Computed values

DFT (PBEsol) predicts that Mg2YCP in P4mm has a DOS within ~0.2 eV of E<sub>F</sub> of 0.110 states/eV per atom.
optB88-vdW predicts that Pt6PbSi2 in P-62m (on the lattice of Pt6GeSi2) has a DOS within ~0.2 eV of E<sub>F</sub> of 0.209 states/eV per atom.
DFT (PBE) gives Pd2Ni2GeSi3 in Pm a DOS within ~0.2 eV of E<sub>F</sub> of 0.302 states/eV per atom.
r2SCAN meta-GGA gives L12 NiPt<sub>3</sub> in Pm-3m, No. 221 a DOS within ~0.2 eV of E<sub>F</sub> of 1.347 states/eV per atom, an avg. Fermi velocity v<sub>F</sub> of 3.418 10⁵ m/s, a spin polarisation of the electronic states near the Fermi level of -40.47 % and a maximum atom-resolved spin moment of 1.042 μB.
PW91 gives VHfTaS<sub>6</sub> in P3m1, No. 156 a DOS within ~0.2 eV of E<sub>F</sub> of 0.350 states/eV per atom, a spin polarisation of the electronic states near the Fermi level of 37.95 % and a maximum atom-resolved spin moment of 1.074 μB.
DFT-LDA predicts that TiAg in P4/nmm, No. 129 has a DOS within ~0.2 eV of E<sub>F</sub> of 0.542 states/eV per atom and an avg. Fermi velocity v<sub>F</sub> of 4.319 10⁵ m/s.
rev-vdW-DF2 predicts that TaSi<sub>4</sub>C<sub>5</sub> in P3m1, No. 156 (-1.5% biaxial strain in the (0001) plane) has a DOS within ~0.2 eV of E<sub>F</sub> of 0.308 states/eV per atom.
DFT-LDA predicts that MoAl in R-3m, No. 166 has a DOS within ~0.2 eV of E<sub>F</sub> of 0.625 states/eV per atom and an avg. Fermi velocity v<sub>F</sub> of 6.091 10⁵ m/s.
DFT (PBEsol) predicts that LiBi in P4/mmm has a DOS within ~0.2 eV of E<sub>F</sub> of 0.319 states/eV per atom and an avg. Fermi velocity v<sub>F</sub> of 13.69 10⁵ m/s.
AM05 gives Au<sub>2</sub>Ge in P6<sub>3</sub>/mmc, No. 194 a DOS within ~0.2 eV of E<sub>F</sub> of 0.283 states/eV per atom.
WC gives Ir<sub>3</sub>Ni<sub>3</sub>GeSi<sub>2</sub> in P-6, No. 174 a DOS within ~0.2 eV of E<sub>F</sub> of 0.561 states/eV per atom.
vdW-DF-cx predicts that BaSrRu2O6 in Amm2 (+1% uniaxial strain along [001], other dimensions held) has a DOS within ~0.2 eV of E<sub>F</sub> of 0.676 states/eV per atom, an E<sub>strain</sub> of 0.900 meV/atom and a uniaxial stress (+ tensile, − compressive) of 2.148 GPa.
DFT (PBEsol) gives In<sub>2</sub>GaSbAs<sub>2</sub> in P3m1, No. 156 (-0.8% uniaxial strain along [0001]) a DOS within ~0.2 eV of E<sub>F</sub> of 0.077 states/eV per atom, an E<sub>strain</sub> of 0.493 meV/atom and a uniaxial stress (+ tensile, − compressive) of -0.695 GPa.
AM05 gives Pt<sub>6</sub>GeSi<sub>2</sub> in P-62m, No. 189 a DOS within ~0.2 eV of E<sub>F</sub> of 0.222 states/eV per atom.
DFT (PBE) gives Sc<sub>4</sub>O<sub>3</sub>Te<sub>3</sub> in P2/m, No. 10 a DOS within ~0.2 eV of E<sub>F</sub> of 0.494 states/eV per atom.
DFT (PBEsol) predicts that a two-dimensional (2D) nanosheet of Nb<sub>2</sub>S<sub>3</sub>Se has a DOS within ~0.2 eV of E<sub>F</sub> of 0.814 states/eV per atom and an average in-plane Young's modulus Y<sub>2D</sub> of 92.20 N/m.
WC predicts that tetrataenite (NiFe) (+3.6% shear strain between [110] and [001]) has a DOS within ~0.2 eV of E<sub>F</sub> of 0.651 states/eV per atom, an avg. Fermi velocity v<sub>F</sub> of 4.503 10⁵ m/s, a spin polarisation of the electronic states near the Fermi level of -28.08 %, a maximum atom-resolved spin moment of 2.516 μB, an E<sub>strain</sub> of 6.366 meV/atom and a shearing stress (τ) of 5.103 GPa. As measured, unstrained NiFe (alloy, Fm-3m) has an ordered moment of 2.6 μB (for Fe, neutron diffuse scattering).
PBE+D3(BJ) gives HfSeTe in P3m1 (+3% uniaxial strain along [11-20], other dimensions held) a DOS within ~0.2 eV of E<sub>F</sub> of 0.208 states/eV per atom, an E<sub>strain</sub> of 6.962 meV/atom and a uniaxial stress (+ tensile, − compressive) of 2.667 GPa.
DFT-LDA gives AgCuAl3 in Cm a DOS within ~0.2 eV of E<sub>F</sub> of 0.304 states/eV per atom.
r2SCAN meta-GGA predicts that Au<sub>3</sub>Mg<sub>2</sub> in P-3m1, No. 164 has a DOS within ~0.2 eV of E<sub>F</sub> of 0.327 states/eV per atom.
DFT (PBEsol) predicts that Tl<sub>2</sub>CO in P3m1, No. 156 (on the lattice of In2CO) has a DOS within ~0.2 eV of E<sub>F</sub> of 0.185 states/eV per atom and an avg. Fermi velocity v<sub>F</sub> of 5.634 10⁵ m/s.
DFT (PBEsol) gives fcc Pb (at 3 GPa) a DOS within ~0.2 eV of E<sub>F</sub> of 0.472 states/eV per atom, an avg. Fermi velocity v<sub>F</sub> of 14.87 10⁵ m/s, an unscreened plasma energy averaged over polarisation directions of 9.944 eV and a directionally averaged resistivity–mean free path product of 7.583 10⁻¹⁶ Ω m². In experiments on Pb (Fm-3m) at ambient pressure, the plasma energy is 7.36 eV (from a Drude fit to permittivity).
DFT-LDA gives TiCrC2 in R-3m (+0.8% biaxial strain in the (11-20) plane) a DOS within ~0.2 eV of E<sub>F</sub> of 0.489 states/eV per atom and an avg. Fermi velocity v<sub>F</sub> of 2.796 10⁵ m/s.
DFT (PBEsol) predicts that Cu<sub>4</sub>Ag<sub>2</sub>GaSn in Amm2, No. 38 (+1% biaxial strain in the (010) plane) has a DOS within ~0.2 eV of E<sub>F</sub> of 0.267 states/eV per atom, an E<sub>strain</sub> of 0.745 meV/atom and a half-trace of the in-plane stress tensor (compression negative) of 0.815 GPa.